How well do first-principles methods describe NpPt3 (P63/mmc)?

Lattice constant c
- lab: 9.575 Å (X-ray powder diffractometry)
- calculated, GGA-PBEsol: 9.498 Å

Lattice constant a
- lab: 5.806 Å (TiNi3 type)
- lab: 5.803 Å (TiNi3 type)
- lab: 5.822 Å (X-ray powder diffractometry)
- calculated, GGA-PBEsol: 5.781 Å

Band gap
- lab: 0 eV (TiNi3 type, metallic, no gap)
- calculated, r²SCAN: 0.00 eV